Q: What does SOGGA11 give for Ta4VB6 (Cmmm)?
A: The DOS within ~0.4 eV of EF is 0.341 states/eV per atom.

Task: estimate the TPSS result for cubic lead iron niobium oxide Pb2FeNbO6 (Fm-3m) (+2.4% uniaxial deformation along [110]) (remark: not the ground state).
Answer: maximum atom-resolved spin moment 4.035 μ_B
When unstrained PbFe0.5Nb0.5O3 (alloy, rhombohedral perovskite, R3) is measured, the ordered moment is 0.8 μB (polycrystal, for Fe, 77 K, neutron diffraction).

Task: estimate the hybrid DFT (HSE06) result for BiTe (F-43m) (remark: doubtful: it includes the strain energy of another functional's geometry).
Answer: E_f 0.27 eV atom⁻¹
In experiments on BiTe (P-3m1), the formation enthalpy is -34 kJ/mol (298 K, EMF of concentration cells).

Task: estimate the hybrid DFT (HSE06) result for Rb2GeBr2I2 (I4/mmm) (+2% biaxial strain in the (001) plane).
Answer: calculated minimum vertical band gap 1.897 eV, hole conductivity effective mass (directional harmonic mean) 0.263 m0, strain energy per atom 3.812 meV atom⁻¹ and mean biaxial stress (tension positive) 0.728 GPa

Q: What does DFT-PBEsol give for orthorhombic yttrium copper germanide Y2Cu2Ge (Cmmm)?
A: The DOS within ~0.2 eV of EF is 0.669 states/eV per atom.

Task: estimate the DFT (r2SCAN) result for Sc3Pd2Hg (P4/mmm).
Answer: cell volume per atom 19.0 Å³/atom

Q: What does DFT-PBEsol give for orthorhombic intermetallic Ir5Pt (Cmmm)?
A: The DOS within ~0.2 eV of EF is 1.006 states/eV per atom.

Task: estimate the MACE-MPA-0 (machine-learned potential) result for rhombohedral intermetallic ScHf2Cr9 (R-3m).
Answer: E_f 0.04 eV atom⁻¹

Q: What does SCAN give for hexagonal PtTe2 (platinum ditelluride) (P63/mmc)?
A: The DOS within ~0.2 eV of EF is 0.423 states/eV per atom.

Task: estimate the PBEsol+SOC result for rhombohedral cesium rhenium chloride CsReCl6 (R-3m).
Answer: DOS within ~0.2 eV of EF 0.611 states/eV per atom, maximum atom-resolved spin moment 1.371 μ_B and maximum on-site orbital magnetic moment (absolute value) 0.277 μ_B

Q: What does PET-OMat-S (machine-learned potential) give for tetragonal zinc tin selenide ZnSn2Se3 (I4/mmm)?
A: The C11 is 61.47 GPa, the C12 is 31.38 GPa, the C13 is 6.94 GPa, the C33 is 55.05 GPa and the C44 is -4.79 GPa.

Task: estimate the BLYP result for monoclinic Si2CGe (C2/m) (remark: doubtful: a label or description may not fit the structure that was computed).
Answer: E_f 1.08 eV atom⁻¹

Task: estimate the PET-OMAD-S (machine-learned potential) result for LiCdBN2 (I-4m2).
Answer: C44 8.34 GPa, ν_VRH 0.399, polycrystalline longitudinal elastic wave velocity vl 5.318 km s⁻¹, speed of sound (shear waves, polycrystal) 2.181 km s⁻¹ and Debye temperature from elastic wave velocities 300.6 K

Task: estimate the DFT-PBEsol result for tetragonal LiGaCl4 (lithium tetrachlorogallate) (I-4).
Answer: bulk modulus 5 GPa

Task: estimate the DFT (LDA) result for Li2IrBr2Cl4 (P-1) (+1% biaxial strain in the (001) plane).
Answer: DOS within ~0.2 eV of EF 0.743 states/eV per atom

Task: estimate the DFT-PBEsol result for monoclinic yttrium telluride Y8Te3 (C2/m) (under biaxial strain of +2% in the (100) plane, other dimensions fixed).
Answer: DOS within ~0.4 eV of EF 1.112 states/eV per atom, strain energy per atom 9.160 meV atom⁻¹ and mean biaxial stress (tension positive) 2.439 GPa

Task: estimate the r2SCAN+rVV10 result for rhombohedral GeBi2Te4 (R-3m).
Answer: average electron effective mass 0.12 m0

Task: estimate the HSE06+D3 result for tetragonal VPO5 (vanadium oxyphosphate) (P4/nmm).
Answer: cell parameter a 6.154 Å, c 4.352 Å, mass density 3.263 g cm⁻³ and average nearest-neighbour interatomic distance 1.537 Å

Task: estimate the DFT (r2SCAN) result for orthorhombic intermetallic Fr3RbCu4 (Pmmm).
Answer: E_f 0.59 eV atom⁻¹

Task: estimate the DFT (LDA) result for tetragonal intermetallic MnFeCoNi (I-4m2) (at 12 gigapascals) (remark: doubtful).
Answer: cell volume per atom 9.5 Å³/atom

Q: What does hybrid DFT (HSE06) give for orthorhombic zirconium iridium silicide ZrIrSi (Pnma)?
A: The DOS within ~0.4 eV of EF is 0.420 states/eV per atom.

Task: estimate the hybrid DFT (HSE06) result for hexagonal intermetallic TiVIr6 (P-6m2) (at 10 gigapascals).
Answer: calculated band gap 0.00 eV

Q: What does DFT-PBEsol give for tetragonal intermetallic V5Ru4Co (P4/mmm) (remark: doubtful: the average over energy may be far from the value at the Fermi level itself, and can even change the other way)?
A: The DOS within ~0.2 eV of EF is 1.339 states/eV per atom.

Task: estimate the DFT (r2SCAN) result for rhombohedral lead beryllium sulfide PbBeS2 (R-3m) (at 1.5 gigapascals).
Answer: cell parameter a 3.620 Å, c 19.44 Å, mass density 6.328 g cm⁻³ and average nearest-neighbour interatomic distance 2.537 Å